Calculated properties

## Hg2 Se3 Te2 Zn3 (space group Cm, monoclinic)
HSE results
theoretical band-gap energy: 0.86 eV

## C₂H₇N₃O₂ (space group P-1, triclinic), 4 GPa
HSE06+D3(BJ) results
wavenumber of the lowest-lying optical phonon at the Brillouin zone centre (negative if imaginary): 88.83 cm^-1

## Au1 F6 Li1 Na1 (space group P-31c, trigonal)
PBEsol+U results
remark: doubtful: the average over energy may be far from the value at the Fermi level itself, and can even change the other way
density of states within about 0.4 eV of the Fermi energy: 0.611 states/eV per atom

## Zr3TaC2 (space group Pm)
HSEsol+SOC results
theoretical band-gap energy: 0.00 eV

## NaTl2TaSe4 (space group I-42m)
GAM results
directional harmonic mean hole mass ⟨1/mh*⟩⁻¹: 1.022 m₀
modulus of rigidity (Hill average): 5.27 GPa
Hill Young's modulus EH: 14.33 GPa
C11: 31.61 GPa
C12: 11.56 GPa

## Al4 As5 Ga1 (space group I-4m2, tetragonal), +1% [110] uniaxial strain
B3PW91 results
theoretical band-gap energy: 2.44 eV

## C1 Ge3 Si3 Zr1 (space group P3m1, trigonal)
GFN1-xTB (tight binding) results
wavenumber of the lowest-lying optical phonon at the Brillouin zone centre (negative if imaginary): 34.57 cm^-1

## TiNiSi2 (space group Pmn21)
optB86b-vdW results
density of states within about 0.2 eV of the Fermi energy: 0.381 states/eV per atom

## ilmenite NiTiO3 (space group R-3), at 8 GPa
SevenNet-0 (machine-learned potential) results
volume per atom: 9.8 Å³ per atom
experiment: NiTiO3 (R-3) at ambient pressure: volume = 10.11 Å³/atom (diffraction)

## bcc Fe (space group Im-3m, cubic), parallel spin alignment
GGA-PBEsol results
volume per atom: 10.8 Å³ per atom
experiment: Fe (Im-3m): volume = 11.73 Å³/atom (diffraction)

## Fe1 P2 Ru1 (space group P2₁/m, monoclinic), (001)-plane biaxial strain: -0.5%
PET-OMat-S (machine-learned potential) results
ΔE vs. the undeformed cell: 0.701 meV atom⁻¹
average in-plane stress (σxx + σyy)/2 (tensile > 0): -1.809 GPa

## Co8 Mo1 Ti1 W2 (space group P3m1, trigonal)
MACE-MPA-0 (machine-learned potential) results
volume per atom: 12.2 Å³ per atom

## Mg2AlBiO6 (space group R3)
DSH results
theoretical band-gap energy: 3.76 eV

## Nb1 Pt2 S8 Sn1 (space group C2/m, monoclinic)
OFR2 results
density of states within about 0.4 eV of the Fermi energy: 0.211 states/eV per atom

## Cd3Hg2S5 (space group Imm2), -0.75% biaxial strain in the (001) plane
GGA-PBEsol results
ΔE vs. the undeformed cell: 0.486 meV atom⁻¹
average in-plane stress (σxx + σyy)/2 (tensile > 0): -0.349 GPa

## Hf1 Sn2 Te6 (space group C2/m, monoclinic), -1.5% [001] uniaxial strain
r²SCAN+D3(BJ) results
unit-cell parameter a: 15.19 Å
unit cell dimension b: 3.995 Å
c: 9.763 Å
theoretical density: 6.800 g/cm^3
average distance from each atom to its closest neighbor: 2.899 Å
d_min(Sn–first shell): 2.920 Å